Computed values

Formula	Space group	System	Functional	Remark	Vacuum work function [eV]	experiment
CoAuAgGa	P4mm	(110) surface, 4.1 Å film	vdW-DF-C09	-	4.62	-
platinum diarsenide	C2/m	(001) facet, t_film = 5.5 Å	PBEsol	-	4.61	-
gold	-	(111) facet, t_film = 16.8 Å	PBE	-	5.10	work function = 5.31 eV ((111) face)
SrZrTe6	Amm2	atomically thin sheet, N = 2 layers	vdW-DF-C09	doubtful	4.55	-
FeTeS	Pmn21	(010) facet, t_film = 19.4 Å	PBEsol+U	doubtful	4.99	-
HfNi2Si2	I4/mmm	(100) facet, t_film = 5.6 Å	PBE	-	4.61	-
MnP-type WP	Pnma	(100) surface, 8.5 Å film	vdW-DF-C09	-	4.97	-
Be2Co4GaGe	R-3m	(11-20) facet, t_film = 5.8 Å	PBEsol	-	4.97	-
Bi	-	(0001) film, about 8 Å thick, with In for the outermost Bi	PBE+D3(BJ)+SOC	-	3.84	-
iron platinum	-	(110) slab, roughly 8 Å in thickness, outermost Fe sites occupied by Ni	vdW-DF-cx	-	5.01	-
cobalt	-	(111) slab, roughly 8 Å in thickness, outermost Co sites occupied by Ni	PBE	-	4.88	-
PtNiAl2	I4/mmm	(100) facet, t_film = 4.1 Å	PBEsol	-	4.85	-
D019 MoRh3	P63/mmc	(0001) surface, 6.6 Å film	PBE	-	5.15	-
ordered In0.5Al0.5N	R-3m	(11-20) facet, t_film = 6.2 Å	LDA	-	4.95	-
NaMo3S3	P63/m	(0001) facet, t_film = 11.1 Å	PBE	-	4.48	-
LiAu3	Pm-3m	(111) facet, t_film = 6.9 Å	PBE	-	4.64	-